First-principles data

formula	space group	case	functional	remark	result	observed
tetragonal ThOSe	P4/nmm, no. 129	(100) slab, 10.0 Å thick film	r2SCAN+rVV10	-	CBM depth below vacuum 2.72 eV	-
monoclinic CdMnSe2	C2/m, no. 12	neutral Cd_{Mn}, 32 atoms per supercell, pure elements as reference	GGA-PBEsol	-	E_form -0.13 eV	-
rock-salt TiC	-	Sc_{Ti}, substituted fraction x = 1/16	rev-vdW-DF2	doubtful: it includes the strain energy of another functional's geometry	substitution energy E_sub 1.20 eV	-
rhombohedral CaZn3O4	R3m, no. 160	-	r²SCAN	-	calculated widest DOS gap near the Fermi level E_F 1.471 eV; calculated HOMO-LUMO energy gap ΔE_HL 1.471 eV	-
AlBN2	-	sheet	MS2	doubtful: it includes the strain energy of another functional's geometry	mixing enthalpy ΔH_mix with respect to BN and AlN in the same 2D structure 302.8 meV atom⁻¹	-
monoclinic AgCrP2Se6	C2, no. 5	freestanding sheet, 2 monolayers	rev-vdW-DF2	-	cleavage energy 0.29 J/m2	-
rhombohedral Si2CGe	R3m, no. 160	(11-20) slab, 6.7 Å thick film	r²SCAN	-	electron work function 4.64 eV	-
orthorhombic ordered GeSe0.75Te0.25	Cmc21, no. 36	freestanding sheet, 2 monolayers	LAK	-	CBM depth below vacuum 3.41 eV	-
CoAl	-	(100) slab, approximately 8 Å thick, indexed in the ordered unit cell, with Ga on the outermost Al sites	WC	-	average DOS within approximately ±0.2 eV of the Fermi level 1.058 states/eV per atom; DOS spin polarization near E_F -49.94 %; maximum spin magnetic moment on a single atom 1.265 μB	-
B1 NaF	-	(001) slab, 9.4 Å thick film	rSCAN	-	CBM depth below vacuum 0.77 eV	-
R-Nb2O5	C2/m, no. 12	-	GGA-PBEsol	-	calculated widest DOS gap near the Fermi level E_F 2.119 eV; calculated HOMO-LUMO energy gap ΔE_HL 2.119 eV	Nb2O5 (phase not stated): band gap 3.49 eV
rhombohedral GeSb2STe3	R3m, no. 160	-	PBEsol+SOC	doubtful: it includes the strain energy of another functional's geometry	E_f -0.14 eV atom⁻¹	-
rhombohedral ordered Cd0.5Hg0.5S0.5Se0.5	R3m, no. 160	(11-20) slab, 6.5 Å thick film	GGA-PBE	-	calculated electronic band gap 1.11 eV	-
monoclinic Sb2AsS2	C2/m, no. 12	neutral Va_{Sb} (5-fold site), calculated in a cell of 30 atoms	PBE+D3(BJ)	-	average DOS within approximately ±0.4 eV of the Fermi level 0.337 states/eV per atom	-
monoclinic ordered AlP0.5As0.5	Cm, no. 8	-	r²SCAN	-	static relative permittivity 9.9	-
Ga2TeSe	P-3m1	sheet, 3 layers	PBE0@PBE	-	calculated lowest direct band-gap energy E_dir 2.060 eV	GaTe0.5Se0.5 (alloy, monoclinic, C2/m): band gap 1.8 eV (nanostructure, photoluminescence)
orthorhombic ordered Ba0.5Sr0.5HfO3	Cmmm, no. 65	neutral Li_{i}, 30 atoms per supercell, pure elements as reference	GGA-PBE	-	E_form 2.53 eV	-
α-GaF3	-	neutral F_{i}, in the fluorine-rich limit, using a cell of 32 atoms	WC	doubtful: it includes the strain energy of another functional's geometry	E_form 1.54 eV	-
cubic Si4Ge3C	P-43m, no. 215	-	rSCAN	-	E_f 0.22 eV atom⁻¹	-
tetragonal WSi2	I4/mmm, no. 139	Zr_{W}, substituted fraction x = 1/9	PET-MAD-S 1.6 (machine-learned potential)	-	substitution energy E_sub 0.49 eV	-
trigonal ordered CdS0.5Se0.5	P3m1, no. 156	neutral Va_{Se}, calculated in a cell of 36 atoms	HSE	-	calculated widest DOS gap near the Fermi level E_F 2.208 eV; calculated HOMO-LUMO energy gap ΔE_HL 2.208 eV	-
hcp Cd	P63/mmc	(0001) surface, 11.3 Å film	GGA-PBEsol	-	mean distance to the closest neighbouring atom 2.939 Å; geometric slab thickness excluding atomic radii 8.315 Å; minimum interatomic distance 2.939 Å	-
LiMgCo12P8	P-6m2	-	PET-OMat-S (machine-learned potential)	-	B_0 194 GPa	-
L12 Pt3In	Pm-3m	Ag substituting for In, 1 in 8	GGA-PBEsol	-	substitution energy E_sub 1.88 eV	-